Simulation summary

## Fe2SiO4 (space group Pnma)
r²SCAN+rVV10 results
lattice constant a: 10.335 Å
lattice constant b: 6.041 Å
lattice constant c: 4.813 Å
expt.: a = 10.471, b = 6.086, c = 4.818 Å (293 K, diffraction, on the paper's own axes)

## CsCl-type CuSc
rVV10 results
lattice constant a: 3.261 Å
expt.: a = 3.256 Å (CsCl type, 298 K)

## rock-salt NbC
rVV10 results
volume: 12 Å³ per atom
expt.: volume 11.16 Å³/atom (diffraction)

## ZrCl3 (space group P63/mcm)
revTPSS results
remark: it relaxed far from the starting structure
lattice constant a: 7.852 Å
lattice constant c: 6.044 Å
expt.: a = 6.384, c = 6.134 Å (β)